Computed values

| Crystal | Symmetry | Method | Result | observed |
|---|---|---|---|---|
| tetragonal lithium yttrium copper oxide LiYCu2O4 | I41/a, No. 88 | r2SCAN | largest atom-resolved magnetic moment 0.51 Bohr magnetons; saturation magnetization 0.00 T; energy by which FM order is favored over the best competing order -35.4 meV per magnetic atom | - |
| Zr3O4S2 | I4/mmm | PBE | shear modulus of elasticity 95.8 GPa; elastic modulus 245 GPa | - |
| monoclinic AgSn3SbTe5 | Cm, No. 8 | HSE06 | computed energy gap 0.23 eV | - |
| orthorhombic cobalt nickel silicide CoNiSi | Pnma, No. 62 | r2SCAN | bulk modulus 227 GPa | - |
| hexagonal magnesium rhodium silicide MgRh6Si4 | P-6m2, No. 187 | r2SCAN | shear modulus of elasticity 84 GPa; elastic modulus 224 GPa | - |
| Sc2Si2B | Immm | r2SCAN | formation energy per atom -0.42 eV atom⁻¹ | - |
| AgPd2Br5 | C2/c | r2SCAN+rVV10 | cell volume per atom 26.5 A^3/atom | - |
| tetragonal Cs2FeIF6 | P4/m, No. 83 | r2SCAN+U | ρ 4.33 g/cm3; energy relative to the most stable decomposition products 151 meV/atom | - |
| monoclinic sodium iron titanium oxide Na2FeTiO4 | P2/m, No. 10 | r2SCAN | ρ 4.16 g/cm3; energy relative to the most stable decomposition products 63 meV/atom; atomization energy per atom 5.16 eV atom⁻¹; Fermi-level density of states 0.06 per eV per atom | - |
| trigonal lithium vanadium sulfide LiV4S8 | P-3m1, No. 164 | PBEsol | formation energy per atom -1.03 eV atom⁻¹ | - |
| SnGeS3 | P21/c | r2SCAN+rVV10 | cell volume per atom 24.5 A^3/atom | volume = 24.47 Å³/atom (diffraction) |
| rhombohedral thallium barium vanadium oxide Tl4Ba3V4O15 | R-3m, No. 166 | r2SCAN+U | net magnetization 0.00 μB per atom | - |